Simulation summary

K3SmAs2S8 in C2/c | LAK | unit-cell parameter a 10.456 Å | b-axis length 19.023 Å | c 8.810 Å | interaxial angle β 116.29 °
NbNi3 in Pmmn | revTPSS | unit-cell parameter a 4.191 Å | b-axis length 5.048 Å | c 4.500 Å [experiment: a = 4.26, b = 5.116, c = 4.565 Å (diffraction, on the paper's own axes)]
chalcopyrite AgAlTe2 | r2SCAN-L | unit-cell parameter a 6.409 Å | c 12.031 Å [experiment: a = 6.309, c = 11.85 Å (chalcopyrite, 298 K)]
potassium molybdenum oxide K2Mo2O7 in P-1 | r2SCAN0 | unit-cell parameter a 6.950 Å | b-axis length 7.206 Å | c 7.534 Å | unit-cell parameter α 82.15 ° | interaxial angle β 68.39 ° | unit cell angle ∠(a, b) 85.81 °